| formula | symmetry | system | experimental value | functional | remark | result |
|---|---|---|---|---|---|---|
| ordered MnFe2Al0.5In2.5 | I4/mmm | - | - | MACE-MPA-0 (machine-learned potential) | - | ω_max(Γ) of the simulation cell 247.7 1/cm |
| thortveitite (Sc2Si2O7) | C2/m | at p = 3 GPa | Sc2Si2O7 (C2/m) at ambient pressure: volume = 11.47 Å³/atom (diffraction) | PBEsol | - | cell volume per atom 11.3 Å³/atom |
| B19 WIr | Pmma | -0.8% biaxial strain in the (001) plane | - | PET-OMat-S (machine-learned potential) | without LO-TO splitting | highest phonon wavenumber at q = 0 (without LO–TO splitting) 178 1/cm |
| FrYTe2 | P6_3/mmc | - | - | MS1 | - | directionally averaged hole effective mass (harmonic mean) 0.477 m_e |
| α-Bi | - | +1.5% strain applied along the [1-100] axis | unstrained Bi (rhombohedral, R-3m): highest zone-centre phonon = 100 cm⁻¹ (inelastic neutron scattering) | LDA | without LO-TO splitting | highest phonon wavenumber at q = 0 (without LO–TO splitting) 96 1/cm |
| rock-salt AgCl | Fm-3m | +1.6% strain applied along the [111] axis | unstrained AgCl (Fm-3m): smallest direct gap = 5.1 eV (roughly, at an unstated temperature, from the absorption edge) | mTASK | - | calculated Eg (direct) 4.789 eV |
| TiPd | P4/mmm | - | - | MACE-MPA-0 (machine-learned potential) | - | ΔHf -0.50 eV/atom |
| EuIr3B2 | P6/mmm | - | - | AM05+U | - | calculated band gap 0.00 eV |
| ZrSe2Br2 | C2/m | -2.4% biaxial strain in the (001) plane | - | HSE06+D3 | - | calculated Eg (direct) 2.123 eV; energy relative to the unstrained structure 9.279 meV/atom; average in-plane stress (tensile positive) -2.212 GPa |
| ordered MoIn0.5Ga0.5O3 | Pm | - | - | LDA | - | density of electronic states g(E) within roughly 0.4 eV on either side of the Fermi level 0.627 states/eV per atom; largest atomic spin magnetic moment 1.739 μB |
| In2ScAlAs4 | R3m | - | - | r2SCAN | - | ΔHf -0.60 eV/atom |
| Y2PtAl | Amm2 | - | - | r2SCAN | - | density of electronic states g(E) within roughly 0.4 eV on either side of the Fermi level 0.835 states/eV per atom |
| Mg2YAg | F-43m | - | - | r2SCAN | - | density of electronic states g(E) within roughly 0.2 eV on either side of the Fermi level 0.531 states/eV per atom; average band velocity magnitude at EF 4.684 10⁵ m/s; Hill shear modulus 26.19 GPa; modulus of elasticity (Hill average) 67.87 GPa; elastic constant C11 74.76 GPa; elastic constant C12 45.70 GPa |
| WCu | P4/mmm | fixed WIr cell | - | HSE06 | - | density of electronic states g(E) within roughly 0.2 eV on either side of the Fermi level 0.440 states/eV per atom; average band velocity magnitude at EF 6.921 10⁵ m/s |
| BaZnO2 | R-3m | at 2 GPa | - | MGGAC | - | calculated band gap 2.92 eV |
| AgCs2AlF6 | Fm-3m | fixed AgTl2AlF6 cell | - | WC | - | calculated band gap 3.52 eV |